Computed values

Within DFT-PBEsol, Ir substituting for Ti in trigonal titanium disilicide (P3₂12) (1 out of 9) is found to have a ΔE_sub of 0.4 eV. Within DFT-r2SCAN, Ga substituting for Al in Sc3Pt2Al (C2/m) (1 in 6) is found to have an a of 15.17 Å, a b lattice parameter of 3.570 Å, a c of 4.367 Å, an average nearest-neighbor distance at the 12-coordinate dopant site of 2.965 Å and a ΔV_atom/V_atom of -0.196 %. The (110) surface of Zr (Fm-3m) (4.7 Å film) was studied in DFT-PBEsol, where its work function equals 3.3 eV. Experiment gives Zr (P63/mmc) a work function of 4.13 eV (thermionic emission). orthorhombic Sr₄Ag (Fdd2) was studied in DFT-r2SCAN, where its density of states N(E) averaged over approximately EF ± 0.2 eV equals 0.938 states/eV per atom. A neutral vacant N site (site 1 of 3) in rhombohedral Ga₆N₅P (R3) (24-atom supercell) was studied in DD-r²SCANH (remark: doubtful), where its computed largest spacing between adjacent energy levels near the Fermi level equals 0.923 eV. trigonal sodium hexachloromolybdate(III) (P3̄1c) was studied in PBEsol+DMFT, where its maximum long-time d-shell magnetic moment in the paramagnetic phase equals 2.845 Bohr magnetons and its max. d-shell μ_inst equals 3.024 Bohr magnetons. Within v2-sregTM, trigonal ZrTaSe₂Te₂ (P3̄m1) is found to have a density of states N(E) averaged over approximately EF ± 0.4 eV of 0.409 states/eV per atom. Within DFT-r2SCAN, Yb3Pt4 (R-3) is found to have a c of 5.640 Å. Measurements on Yb3Pt4 (R-3) find a = 12.888, c = 5.629 Å (diffraction). Within DFT-PBEsol, the (100) surface of Ba2AuSe (Pmmn) (9.1 Å film) is found to have a density of states N(E) averaged over approximately EF ± 0.2 eV of 0.596 states/eV per atom. Within DFT-PBEsol, cubic Y₄AsSe₃ (Pm3̄m) is found to have an a of 5.702 Å. The (112̄0) surface plane of trigonal CoAuIn (P3m1) (thickness t = 4.4 Å) was studied in PBEsol+SOC, where its density of states N(E) averaged over approximately EF ± 0.2 eV equals 0.985 states/eV per atom, its max. atomic spin moment ms equals 1.653 Bohr magnetons and its largest absolute orbital contribution to an atom's magnetic moment equals 0.095 Bohr magnetons. monoclinic Hf₂TeSeH₂I₂ (Pm) was studied in DFT (LDA) (remark: doubtful: it includes the strain energy of another functional's geometry), where its energy of mixing ΔE_mix (reference states: HfTeHI and HfSeHI, both in space group R3m) equals 2.943 meV atom⁻¹. The (112̄0) surface plane of trigonal HgZn₂S₂Se (P3m1) (thickness t = 4.0 Å) was studied in DFT-PBEsol, where its EA equals 3.9 eV. A 2D slab of orthorhombic indium sulphide (Cmc2₁) (1L nanosheet) was studied in r²SCAN+D3(BJ), where its cleavage energy equals 0.3 J/m^2. Within DFT (LDA), the (010) surface of Nb2W2Mo (Fmm2) (9.0 Å film) is found to have a computed band-gap energy of 0.0 eV. A (100) film of LaAu3Al3 (about 9 Å thick (on the ordered crystal's own axes), with Ga for the outermost Al) was studied in DFT-r2SCAN, where its work function equals 4.0 eV. Within DFT-PBEsol, the (112̄0) surface plane of rhombohedral ordered In₀.₆Ga₀.₄P₀.₈Sb₀.₂ (R3m) (thickness t = 4.1 Å) is found to have an EA of 3.8 eV. Within vdW-DF-cx, a (101̄1) thin film of CoPt₄ (parent-cubic {733} orientation, thickness of about 7 Å, with replacement of the outermost platinum by nickel) is found to have a density of states N(E) averaged over approximately EF ± 0.2 eV of 1.506 states/eV per atom, a spin polarisation in the vicinity of the Fermi level of -30.53 % and a max. atomic spin moment ms of 1.912 Bohr magnetons. Pb substituting for Bi in tetragonal Ti₂Bi (I4/mmm) (1 out of 10) was studied in DFT (LDA) (remark: doubtful: it includes the strain energy of another functional's geometry), where its ΔE_sub equals 0.4 eV. Within BEEF-vdW, orthorhombic HfPd₆Zn₅ (Cmmm) is found to have a density of states N(E) averaged over approximately EF ± 0.4 eV of 0.347 states/eV per atom. Within PET-MAD-S 1.6 (machine-learned potential), rhombohedral ordered Mg₀.₅Zn₀.₁₂₅Hg₀.₃₇₅F (R3̄m) (remark: doubtful: the cell and its end members may not have kept one structure) is found to have an energy of mixing ΔE_mix (reference states: MgHgF₂ and MgZnF₂, both in space group R3̄m) of 2.519 meV atom⁻¹. Within optB86b-vdW, a (100) film of HfAgZn (about 8 Å thick (on the ordered crystal's own axes), with Au for the outermost Ag) is found to have a density of states N(E) averaged over approximately EF ± 0.2 eV of 0.838 states/eV per atom. Within DFT-PBEsol, orthorhombic TiNbMo₅ (Fmm2) is found to have a frequency of the lowest Γ-point optical mode (negative values denote imaginary frequencies) of 62.89 cm-1. monoclinic MgZn₂SSe₂ (Cm) was studied in DFT-HSE06, where its volume per atom equals 23 Å^3/atom. The (112̄0) surface plane of rhombohedral ordered In₀.₂₅Al₀.₇₅As₀.₅Sb₀.₅ (R3m) (thickness t = 10.6 Å) was studied in DFT-PBEsol, where its VBM depth below vacuum equals 5.0 eV. Al substituting for Si in langasite-type Sr₃Fe₃Si₂NbO₁₄ (1 out of 6) was studied in DFT-r2SCAN (remark: not the ground state), where its ΔE_sub equals 2.1 eV. Within mBEEF, a neutral Sc vacancy in ScCrS3 (R-3) (30-atom cell, from the pure elements) (remark: doubtful: it includes the strain energy of another functional's geometry) is found to have an E_f of 7.6 eV. tetragonal Sn₄S₅ (I4/m) was studied in DFT-r2SCAN, where its a equals 8.884 Å, its c equals 5.587 Å, its density equals 4.784 g/cm^3, its nearest-neighbor distance averaged over all atoms equals 2.686 Å and its avg. distance from S to its 4 NNs equals 2.773 Å. A neutral vacant La site (14-fold site) in orthorhombic La₃Cu₄P₄ (Immm) (33 atoms per supercell, pure elements as reference) was studied in r²SCAN+D3(BJ)-ATM (remark: doubtful: it includes the strain energy of another functional's geometry), where its E_f equals 3.4 eV. Pb substituting for Al (next to 6 Al, 2 Fe and 4 La) in LaFeAl4 (Pmma) (1 in 16) was studied in HISS, where its density of states N(E) averaged over approximately EF ± 0.4 eV equals 0.295 states/eV per atom. Within PBEsol0, Bi substituting for Ge in chalcopyrite cadmium germanium diphosphide (1 out of 10) (remark: doubtful) is found to have a computed largest spacing between adjacent energy levels near the Fermi level of 0.999 eV. Measurements on undoped CdGeP2 (chalcopyrite, I-42d) find a band gap of 1.8 eV (298 K). Within r²SCAN+rVV10, the (112̄0) surface plane of trigonal Zr₂O (P3̄m1) (thickness t = 4.9 Å) is found to have a work function of 3.2 eV.